DFT results

compound, symmetry, case, functional, remark, result, experiment
MgSnO3, "R3c, no. 161", -, PBEsol, -, formation energy -2.15 eV per atom, -
Sr2GaSbO6, "I4/m, no. 87", -, r2SCAN, -, formation energy -2.47 eV per atom, -
RbBaI3, R-3, -, HSE06, -, theoretical band gap 5.09 eV, -
Se2I2, "Aea2, no. 41", -, r²SCAN+rVV10, -, net magnetic moment 0.00 μB per atom, -
Zr3TaSi2, "Fmm2, no. 42", (111) surface plane, r2SCAN, -, surface energy 2.18 J/m², -
Cs2HfO3, Cmcm, -, r2SCAN, -, bulk modulus 48 GPa, -
K2Ca3Br8, C2/m, -, r²SCAN+rVV10, -, volume 35.7 Å³ per atom, -
Ti4MoC4, "I4/m, no. 87", -, r2SCAN, -, shear modulus 154 GPa; Young's modulus 379 GPa, -
Sr3TiVO7, "I4mm, no. 107", -, r²SCAN+U, the magnetic order is undecided, net magnetic moment 0.00 μB per atom, -
Cu2BeI4, "I-42m, no. 121", -, r²SCAN+rVV10, -, density 5.31 g/cm³; energy above competing phases 15 meV/atom; cohesive energy 2.94 eV/atom, -
epsilon-Fe5Al8, -, -, r2SCAN, -, net magnetic moment 0.00 μB per atom, -
Mn6Co5Ga, "Cmmm, no. 65", -, r2SCAN, -, gain of the unstrained order over the lowest collinear one 0.0 meV per magnetic atom, -
LaMn6Ge6, "Cmmm, no. 65", -, r2SCAN, -, density 6.95 g/cm³; energy above competing phases 102 meV/atom; cohesive energy 3.83 eV/atom; states at Fermi level 0.35 per eV per atom, -
Co, "Im-3m, no. 229", -, r2SCAN, -, largest atomic moment 2.03 μB; magnetisation 2.04 T; size of the spin polarisation at Fermi level 72 %; lead of parallel spins over the best other order 324 meV per magnetic atom, "Co (Im-3m): ordered moment = 1.7 μB (film, for Co); Co (bcc, Im-3m): saturation magnetisation = 0.901 T (1.1 nm film on GaAs(001))"
hexagonal FeInO3, P63/mmc, -, G0W0 from HSE06, -, least direct gap within one spin by G0W0 from HSE06 3.88 eV; splitting of the conduction edge between the spins by G0W0 from HSE06 0.00 eV; band gap by G0W0 from HSE06 3.86 eV; splitting of the valence edge between the spins by G0W0 from HSE06 0.00 eV, -
FeB-type HfSi, -, -, derived from r²SCAN and from the RPA on formation and cohesion (on r²SCAN's orbitals), -, heat of formation per volume by the RPA 7.03 kJ/cm³, -
HgMoO4, "C2/c, no. 15", -, r2SCAN, -, formation energy -1.58 eV per atom, -
Ti5RhSb2, "I4/mcm, no. 140", -, r2SCAN, -, formation energy -0.58 eV per atom, -
Mn2Ti3O8, "P4_332, no. 212", -, HSE06, -, volume 11.9 Å³ per atom, -
MgCoAs2O7, "P2_1/c, no. 14", -, r²SCAN+U, -, shear modulus 49 GPa; Young's modulus 127 GPa, -
Gd3CuO6, "R-3, no. 148", -, r²SCAN+U+rVV10, -, volume 13.8 Å³ per atom, -
Mg2MnF6, "P4_2/mnm, no. 136", (210) surface plane, r²SCAN+U, -, surface energy 0.82 J/m², -
Bi4Ta2O11, "P-1, no. 2", -, r2SCAN, -, formation energy -2.10 eV per atom, -
CdGaSbTe, "R3m, no. 160", -, r²SCAN+rVV10, -, bulk modulus 48 GPa, -